Computed values

Formula; Symmetry; Case; Theory; Remark; Result; experiment
K2MnH6; Fm-3m; (110) facet, film 11.4 angstroms in thickness; HSE06; -; calculated band gap 4.16 eV; -
Cs2CuAuCl6; I4/mmm; -; MS0; -; electron effective mass 0.63 electron masses; -
Ba2Mg4InGa3; P-4m2; Cd substituting for Mg (site 2 of 3), 1 in 16; r2SCAN; -; density of states within about 0.4 eV of the Fermi level 0.577 states/eV per atom; -
ordered Zr0.5Ti0.5B2; P6/mmm; -; PBEsol; -; volume 9.2 Å³ per atom; -
Sc2AgAl2; P4/mbm; Pt incorporated on the Ag sublattice, substituted fraction x = 1/6; HSE06; -; density of states within about 0.4 eV of the Fermi level 0.516 states/eV per atom; -
Nb5GaSn2; C2/c; (010) surface, 10.6 Å film; PBEsol; -; calculated band gap 0.00 eV; bulk Nb5GaSn2 (I4/mcm): band gap 0 eV (a metal, no gap)
Y4CNS2; P-3m1; -; MN15-L; -; density of states within about 0.4 eV of the Fermi level 0.247 states/eV per atom; -
MgPb2Se3; P-3m1; neutral Pb on the Se site (site 4 of 4), 48-atom host supercell, chemical potentials taken from the elemental phases; HSE06; doubtful: it includes the strain energy of another functional's geometry; formation energy 4.10 eV; -
AgBO2; C2/c; (001) facet, film 7.6 angstroms in thickness; HSE12; -; ionization energy 7.66 eV; -
TiMnSb; Pnma; (010) surface, 7.6 Å film; r2SCAN+rVV10; doubtful; surface energy 1.45 J/m²; -
ScPdNiGa; F-43m; -; r2SCAN; -; "density of states within about 0.2 eV of the Fermi level 0.524 states/eV per atom; mean Fermi velocity 5.623 10⁵ m/s"; -
TaMo3Se8; Pm; As incorporated on the Se sublattice (site 7 of 8), 12.5% As substitution; rVV10; doubtful: the average over energy may be far from the value at the Fermi level itself, and can even change the other way; density of states within about 0.4 eV of the Fermi level 0.470 states/eV per atom; -
SiCO4; P1; -; SevenNet-0 (machine-learned potential); -; "transverse speed of sound in a polycrystal 3.932 km/s; elastic Debye temperature 562.9 K"; -
ScZn2BiO6; R3; Cu incorporated on the Zn sublattice (site 2 of 2), substituted fraction x = 1/8; r2SCAN+D3(BJ); -; "net spin moment of the cell 1 μB; largest spin moment on one atom 0.671 μB"; -
V2WRh; P4/mmm; -; SevenNet-0 (machine-learned potential); -; formation energy -0.25 eV per atom; -
Sc2PtPd; Fm-3m; (110) facet, film 11.5 angstroms in thickness; PBEsol; -; calculated band gap 0.00 eV; -